Computed values

compound & space group & case & functional & remark & result & lab value \\
\hline
Bi3Se4 & R-3m & I substituting for Se (6-fold site), 1 in 16 & rVV10 & - & density of states within about 0.4 eV of the Fermi level 0.466 states/eV per atom & - \\
Mg$_2$ZrPt$_3$ & P4/mmm & $\mathrm{Sc_{Zr}}$, 1 out of 4 & LAK & doubtful: it includes the strain energy of another functional's geometry & substitution energy -0.49 eV & - \\
RbAgZnSe2 & C2/m & In substituting for Zn, 1 in 6 & HSE06 & - & calculated widest gap near the Fermi level 1.725 eV; calculated gap between filled and empty levels 0.000 eV & - \\
Ba$_2$CaTaO$_6$ & C2/m & - & PBEsol & - & bulk modulus 112 GPa & - \\
AlGeTe3 & - & neutral Al vacancy in a sheet, 40-atom cell & PBEsol & doubtful & work function 5.28 eV & - \\
CsRb₃Gd₄Se₈ (cesium rubidium gadolinium selenide) & #166 & - & HSE06 & - & net magnetic moment 1.75 μB per atom & - \\
InBr3 & C2/m & - & HSE06+D3 & - & volume 32.7 Å³ per atom & volume = 30.33 Å³/atom (diffraction) \\
Ta$_3$RuSe$_8$ & Cm & $\mathrm{Sb_{Se}}$ (site 3 of 4), 1 out of 16 & rVV10 & doubtful: it relaxed to a cell whose proportions differ from the given one's by over 8% & density of states within about 0.4 eV of the Fermi level 0.497 states/eV per atom & - \\